| compound | symmetry | system | functional | remark | result | expt. |
|---|---|---|---|---|---|---|
| epsilon-Ag3Sn | Pmmn | +1% biaxial strain in the (001) plane | SCAN+rVV10 | - | D(E) averaged from about 0.2 eV below to about 0.2 eV above EF 0.238 states/eV per atom; strain energy per atom 1.721 meV per atom; mean in-plane stress (negative in compression) 1.341 GPa | - |
| Cs2KRbSe2 | P-4m2 | - | HSE | - | calculated band-gap energy 2.60 eV | - |
| ZnGa2STe3 | P1 | - | PBEsol+D3(BJ) | - | average electron effective mass 0.18 m₀ | - |
| ordered Sn0.125Si0.875 | Cm | +1.6% biaxial strain in the (001) plane, other dimensions held | B3PW91 | - | calculated band-gap energy 1.33 eV | - |
| ordered In0.5Ga0.5P | P3m1 | - | AM05 | - | heat of formation -0.27 eV atom⁻¹ | - |
| Cu4SnSb | C2/m | on the lattice of Au4SnSb | r²SCAN | doubtful: a control may not isolate what it is meant to, or may not be quite as described | D(E) averaged from about 0.2 eV below to about 0.2 eV above EF 0.426 states/eV per atom; unscreened plasma energy averaged over polarisation directions 5.481 eV; ⟨ρλ⟩ (orientational average) 12.99 10⁻¹⁶ Ω m² | - |
| BSeF | Amm2 | - | HSE06+D3 | without LO-TO splitting | highest optical phonon frequency at Γ 1347 1/cm | - |
| CdZn3S3Se | P3m1 | - | HSE | - | calculated lowest direct band-gap energy E_dir 2.489 eV | - |
| Cu2Al2SeSTe2 | C2 | +3% uniaxial strain along [010] | optB88-vdW | - | strain energy per atom 2.859 meV per atom; σ (uniaxial, tension positive) 1.313 GPa | - |
| RhSn2 | I4/mcm | +3% biaxial strain in the (110) plane | r²SCAN | - | volume 20.4 Å³/atom | unstrained RhSn2 (I4/mcm): volume = 19.25 Å³/atom (diffraction) |
| tetragonal SrMoO4 | - | - | LDA | - | heat of formation -2.88 eV atom⁻¹ | formation enthalpy = -1549 kJ/mol (298 K, Kubaschewski's thermochemical tables) |
| RhNi2Mg3 | P4/mmm | - | MACE-MPA-0 (machine-learned potential) | - | volume 14.6 Å³/atom | - |
| B19 VPt | Pmma | - | r²SCAN | doubtful: the average over energy may be far from the value at the Fermi level itself, and can even change the other way | D(E) averaged from about 0.2 eV below to about 0.2 eV above EF 0.954 states/eV per atom | - |
| Nb2TiSiC4 | P3m1 | - | HSE | - | elastic tensor component C44 54.96 GPa; ν_VRH 0.371; speed of sound (longitudinal, polycrystalline) 7.379 km s⁻¹; transverse sound velocity vt of the polycrystalline aggregate 3.344 km s⁻¹; θD from elastic constants 480.4 K | - |
| CdHgZn2S4 | P-42m | - | Stillinger-Weber (force field) | - | elastic tensor component C44 25.96 GPa; ν_VRH 0.337; speed of sound (longitudinal, polycrystalline) 4.590 km s⁻¹; transverse sound velocity vt of the polycrystalline aggregate 2.274 km s⁻¹; θD from elastic constants 270.2 K | - |
| RhAg4 | I4/m | -1.2% uniaxial strain along [001] | MS0 | - | D(E) averaged from about 0.2 eV below to about 0.2 eV above EF 0.484 states/eV per atom; strain energy per atom 0.523 meV per atom; σ (uniaxial, tension positive) -0.817 GPa | - |
| GaB3P3Sb | Cm | - | HSE | without LO-TO splitting | highest optical phonon frequency at Γ 749 1/cm | - |
| TiFeIrZn | F-43m | - | GGA-PBEsol | - | magnetic moment per atom 0.20 μ_B/atom | - |
| MgScGaS4 | Imma | - | GGA-PBEsol | - | average electron effective mass 0.18 m₀ | - |
| Cu2HgSiS4 | Pc | +3% shear strain between [001] and [010] | r²SCAN | - | strain energy per atom 1.481 meV per atom; σ_shear 0.821 GPa | - |
| Ni3SnN | Pm-3m | - | r2SCAN+rVV10 | - | volume 11.4 Å³/atom | - |
| SrGaAlTe4 | P4/nbm | - | Hartree-Fock | - | lowest zone-centre optic mode frequency (negative when imaginary) 38.13 1/cm | - |
| GaCl | C2/m | - | optPBE-vdW | without LO-TO splitting | highest optical phonon frequency at Γ 298 1/cm | - |
| beta-V2O5 | - | - | PET-MAD-S 1.6+D3(BJ) (machine-learned potential) | - | volume 11.2 Å³/atom | V2O5 (Pmmn): volume = 12.80 Å³/atom (292 K, diffraction) |